{"formula": "In2AlN2As", "sg": "P3m1", "case": "-2% biaxial strain in the (0001) plane", "xc": "GAM", "volume [Å³/atom]": 18.0}
{"formula": "Au4Ti", "sg": "I4/m", "case": "+0.5% [100] uniaxial strain", "xc": "EAM (force field)", "volume [Å³/atom]": 17.4}
{"formula": "TaNbC2", "sg": "P2/m", "case": "P2/m order", "xc": "PBEsol", "volume [Å³/atom]": 11.0}
{"formula": "CuNi2Se6", "sg": "C2/m", "xc": "r2SCAN", "remark": "doubtful: it relaxed to a cell whose proportions differ from the given one's by over 8%", "volume [Å³/atom]": 19.0}
{"formula": "MgGeO2", "sg": "I4mm", "xc": "vdW-DF3-opt2", "volume [Å³/atom]": 15.0}
{"formula": "HfCo2Si2", "sg": "I4/mmm", "xc": "PET-OMat-S (machine-learned potential)", "volume [Å³/atom]": 13.4}
{"formula": "Ni8Sb2P", "sg": "C2/m", "xc": "PET-OMat-S (machine-learned potential)", "volume [Å³/atom]": 12.8}
{"formula": "NiCr5Te8", "sg": "P2/m", "case": "(001) in-plane biaxial strain of -0.5%", "xc": "MACE-MPA-0 (machine-learned potential)", "volume [Å³/atom]": 23.8}
{"formula": "Co2Rh5Mn", "sg": "I4/mmm", "xc": "r2SCAN", "remark": "doubtful", "volume [Å³/atom]": 13.2}
{"formula": "ordered SnS0.5Se0.125Te0.375", "sg": "C2/m", "case": "-1% [001] uniaxial strain", "xc": "MACE-MPA-0 (machine-learned potential)", "volume [Å³/atom]": 28.2}
{"formula": "VNbS2Se2", "sg": "P-3m1", "case": "FM state", "xc": "r2SCAN+rVV10", "volume [Å³/atom]": 20.0}
{"formula": "La2Co4MgZn", "sg": "Amm2", "xc": "HISS", "remark": "doubtful: it relaxed to a cell whose proportions differ from the given one's by over 8%", "volume [Å³/atom]": 22.0}
{"formula": "SrF2", "sg": "P4/nmm", "xc": "PBEsol", "volume [Å³/atom]": 14.8, "measured": "SrF2 (Fm-3m): volume = 15.54 Å³/atom (diffraction)"}
{"formula": "Fe6CoCr", "sg": "I4/mmm", "xc": "r2SCAN", "remark": "doubtful", "volume [Å³/atom]": 11.8}
{"formula": "B4N3As", "sg": "Amm2", "xc": "PET-OMAD-S (machine-learned potential)", "volume [Å³/atom]": 7.8}
{"formula": "CdLi4N2", "sg": "C2/m", "case": "(0001) in-plane biaxial strain of +2.4%", "xc": "r2SCAN+D4", "volume [Å³/atom]": 11.4}